| formula | symmetry | method | result | experiment |
|---|---|---|---|---|
| HfO2 (hafnium oxide) | #61 | DFT-HSE06 | computed least direct gap 5.68 eV | HfO2 (monoclinic, P21/c): smallest direct gap 5.61 eV (powder, 300 K, diffuse reflectance) |
| Na2AgAl13Te20 (sodium silver aluminum telluride) | #1 | DFT-r2SCAN | electronic permittivity by r2SCAN 6.67 | - |
| MgMoS4 (magnesium molybdenum sulfide) | #111 | vdW-DF3-opt2 | magnetic moment 0.0 μB/atom | - |
| Zn4CdTe4S | #44 | r2SCAN+rVV10 | density 5.56 g/cm³; energy above competing phases 28 meV/atom; cohesive energy 2.71 eV/atom | - |
| intermetallic Ti3Mo2Ru2(02-21) | #166 | DFT-r2SCAN | surface energy 3.0 J/m2 | - |
| Cu3La2Ba10O6N6 | #71 | DFT-PBEsol | computed band gap 0.0 eV | - |
| YCo2Si2 | I4/mmm | DFT-r2SCAN | root-mean-square Fermi velocity 4.68 10⁵ m/s | - |
| SiS2 | #142 | DFT-HSE06 | computed least direct gap 3.64 eV | - |